monoclinic In2Ru8Sc5Zr [P2/m] by optB86b-vdW -> calculated band gap 0.00 eV
orthorhombic Cr2ZrB4 [Immm], in the unit cell of TaCr2B4 by GGA-PBEsol (remark: doubtful: the average over energy may be far from the value at the Fermi level itself, and can even change the other way) -> density of states within about 0.2 eV of the Fermi level 0.581 states/eV per atom
tetragonal Al2ZnSiN4 [I-42m] by optPBE-vdW -> calculated smallest direct gap 3.688 eV
rhombohedral Zn4Hg3Te7 [R3m], -4.5% biaxial strain in (0001), no Poisson relaxation by r²SCAN -> mean distance to the nearest neighbour 2.627 Å, shortest distance from Te to its first shell of neighbours 2.576 Å, longest distance from Te to its first shell of neighbours 2.747 Å
orthorhombic Ru5PdGe3 [Amm2] by MACE-MPA-0 (machine-learned potential) -> formation energy -0.03 eV/atom
tetragonal NiAu2Cr [I-4m2] by PBEsol+DMFT -> largest lasting moment of a d shell in the paramagnet 4.133 μB, largest instantaneous moment of a d shell 4.251 μB
trigonal ZnCd5SSe5 [P3m1], (0001) plane strained biaxially by -2% by GGA-PBEsol -> volume 25.9 Å³/atom
tetragonal AlCd2AuTe4 [I-42m], in the unit cell of AgCd2AlTe4 by GGA-PBEsol -> bulk modulus 46 GPa
rhombohedral Ni6Ir [R-3m] by SevenNet-l3i5 (machine-learned potential) -> elastic constant C44 75.01 GPa, Poisson's ratio (Hill average) 0.323, longitudinal speed of sound in a polycrystal 5.606 km/s, transverse speed of sound in a polycrystal 2.868 km/s, elastic Debye temperature 422.6 K
hexagonal VSi2 by LDA -> volume 12.3 Å³/atom; vs measured: volume 12.82 Å³/atom (diffraction)
cubic NiInSb [F-43m] by OFR2 -> density of states within about 0.2 eV of the Fermi level 0.358 states/eV per atom, mean Fermi velocity 7.245 10⁵ m/s
PdS2F2 [P-1] by rev-vdW-DF2 -> density 3.776 g/cm³, mean distance to the nearest neighbour 1.983 Å, lattice constant a 5.609 Å, lattice constant b 5.678 Å, lattice constant c 6.196 Å, mean distance from the S site to its first shell of neighbours 1.918 Å
orthorhombic Cd3Be2SSe4 [Imm2] by r²SCAN -> shear modulus (Hill average) 25.22 GPa, Young's modulus (Hill average) 66.42 GPa, Poisson's ratio (Hill average) 0.317, longitudinal speed of sound in a polycrystal 4.303 km/s, transverse speed of sound in a polycrystal 2.228 km/s
tetragonal ZrO2 [I4_1/amd], in the unit cell of PbO2 by HSE -> mean distance to the nearest neighbour 2.146 Å, mean distance from the Zr site to its 6 nearest neighbours 2.159 Å
tetragonal TaCs2OI5 [I4mm] by HSE -> calculated smallest direct gap 2.084 eV, hole mass (harmonic mean over directions) 0.898 m_e
tetragonal MnNb5 [P4/mmm], uniaxial strain ε = +1% along [100] by r²SCAN -> lattice constant c 9.795 Å, density 8.573 g/cm³, mean distance to the nearest neighbour 2.763 Å, shortest distance from Mn to its first shell of neighbours 2.709 Å, longest distance from Mn to its first shell of neighbours 2.709 Å, mean transverse strain -0.356 %
trigonal Ga4TeSe2S [P3m1] by SevenNet-l3i5+D3(BJ) (machine-learned potential) -> lowest optical phonon at the zone centre (negative if imaginary) 15.24 cm⁻¹
FeAl5 [P-62m], spins ferromagnetic by LDA -> density of states within about 0.4 eV of the Fermi level 0.495 states/eV per atom, largest spin moment on one atom 0.000 μB
Ni2Fe3Co2 [Imm2] by HSE -> net magnetic moment 2.02 μB/atom
pyrite-type SnO2 [Pa-3] by QSGW -> calculated band gap 3.55 eV; vs measured: SnO2 (phase not stated): band gap 3.5 eV (before swift heavy ion irradiation)
trigonal TaZrSe2Te2 [P-3m1] by HSE06+D3(BJ) -> density of states within about 0.2 eV of the Fermi level 0.376 states/eV per atom, shear modulus (Hill average) 39.79 GPa, Young's modulus (Hill average) 93.58 GPa, elastic constant C11 128.5 GPa, elastic constant C12 23.67 GPa, elastic constant C13 15.21 GPa
orthorhombic Bi9Cd4Sr9 [Pbam] by HSE -> volume 35.2 Å³/atom
trigonal ordered MgS0.5Se0.5 [P3m1] by PBEsol+SOC -> mean electron effective mass 0.22 m_e
In3GaAs2Sb2 [Pmm2] by LDA -> lowest optical phonon at the zone centre (negative if imaginary) 36.56 cm⁻¹
rhombohedral SnCd6SSe6 [R3m] by GGA-PBEsol -> volume 22.4 Å³/atom
stannite Cu2HgGeS4 [I-42m], -2% biaxial strain in the (100) plane by HSE -> calculated band gap 1.13 eV; vs measured: unstrained Cu2HgGeS4 (high-temperature orthorhombic, Pmn21): band gap 1.6 eV
rhombohedral SnIn2Cu4 [R-3m], under an applied pressure of 3 GPa by GGA-PBEsol -> density of states within about 0.2 eV of the Fermi level 0.336 states/eV per atom
tetragonal Co2RuMgC [P4/mmm], (001) plane strained biaxially by +3% by GGA-PBEsol -> volume 11.9 Å³/atom
hexagonal Ti4GeC2Se [P-6m2] by v2-sregTM -> density of states within about 0.2 eV of the Fermi level 0.411 states/eV per atom
hexagonal GaNaAsH [P6_3mc] by DD-RSH-CAM -> calculated band gap 2.30 eV
CaCu5-type Co5Y, ε = +2% along [11-20], all other strain components zero by GGA-PBEsol -> mean distance to the nearest neighbour 2.463 Å, shortest distance from Co to its first shell of neighbours 2.381 Å, longest distance from Co to its first shell of neighbours 2.463 Å
orthorhombic Al6MoNb [Cmmm] by r²SCAN -> density 4.751 g/cm³, mean distance to the nearest neighbour 2.672 Å, lattice constant a 5.385 Å, lattice constant b 16.20 Å, lattice constant c 8.433 Å, mean distance from the Mo site to its 12 nearest neighbours 2.782 Å